DFT results

r²SCAN gives Al2Ba (P6/mmm) a magnetic moment per atom of 0.00 μB/atom. In the lab, CsAlO2 (Fd-3m) shows a volume of 16.60 Å³/atom (diffraction). PBE predicts that CsAlO2 (P63mc) has an atomic volume of 18.1 Å^3/atom. r²SCAN predicts that PtSrGe3 (I4mm) has an atomic volume of 20.6 Å^3/atom. PBE gives Cr2MnKTe3 (Pm) a maximum magnetic moment on an individual atom of 1.71 μB and a magnetic polarization J of 0.00 T. PBE gives PdNaPS4 (I4/mcm) a theoretical band gap of 1.19 eV. HSE06+D3 gives AlOF (P21/c) a theoretical band gap of 7.25 eV. r²SCAN+rVV10 predicts that FeMoF6 (R-3) has an exchange splitting of the conduction band minimum of 2.20 eV. PBE predicts that InTlTe2 (I-4m2) has a mass per unit volume of 6.54 g cm⁻³, an energy above the lowest-energy combination of other phases of 54 meV per atom and an atomisation energy per atom of 2.60 eV per atom. r²SCAN+rVV10 predicts that ZrMn2PbO6 (Pmc21) has a maximum magnetic moment on an individual atom of 3.34 μB, a magnetic polarization J of 0.83 T, an absolute value of the spin polarization at EF of 100 % and a ferromagnetic stabilization energy relative to the lowest competing magnetic order of 14 meV per magnetic atom. r²SCAN+rVV10 gives Bi2CdBaRb2 (Pmc21) a magnetic moment per atom of 0.00 μB/atom. HSE06 gives Mo2KBr7 (Fmm2) an atomic volume of 31.3 Å^3/atom. PBE predicts that AuCs5Te2 (R-3m) has a ΔHf of -0.84 eV per atom. r²SCAN gives CaK2H4 (I4/mmm) a ΔHf of -0.43 eV per atom. PBE predicts that MnS3 (P63/mcm) has an atomic volume of 18.2 Å^3/atom. HSEsol gives AlNaS2 (I-42d) a theoretical minimum direct band gap of 4.72 eV and a mass per unit volume of 2.14 g cm⁻³. r²SCAN predicts that IrUSi (Pnma) has an atomic volume of 18.3 Å^3/atom.